First-principles data

LDA predicts that GeScSbTe4 (space group I-4m2) (under uniaxial strain of -0.75% in the [001] direction) has an energy difference ΔE with respect to the unstrained lattice of 0.565 meV per atom and a stress along the uniaxial loading direction (positive for tension) of -0.847 GPa.

Measurements on VC (Fm-3m) find a volume of 9.14 Å³/atom (diffraction). r2SCAN predicts that rock-salt VC (space group Fm-3m) has a cell volume per atom of 9 Å^3/atom.

LDA predicts that a two-dimensional structure of gallium monotelluride (GaTe) has a hole conductivity effective mass (directional harmonic mean) of 2.129 m_0.

LDA gives vanadium(II) sulfide (VS) (space group Fm-3m) (remark: not the ground state) a calculated band gap Eg of 0.0 eV.

SevenNet-l3i5 (machine-learned potential) predicts that SrFe2TiO6 (space group R32) (remark: without LO-TO splitting) has an ω_max(Γ) of 708 1/cm.

MACE-MPA-0 (machine-learned potential) predicts that zinc-blende GaSb (space group F-43m) has a cell volume per atom of 30 Å^3/atom.

HSE06 gives CuScW2O8 (space group P2) a calculated lowest direct bandgap of 1.845 eV.

PBEsol gives a sheet of W2MoTe2SSe3 (-1.5% biaxial strain in its plane) (remark: doubtful) a hole conductivity effective mass (directional harmonic mean) of 0.564 m_0.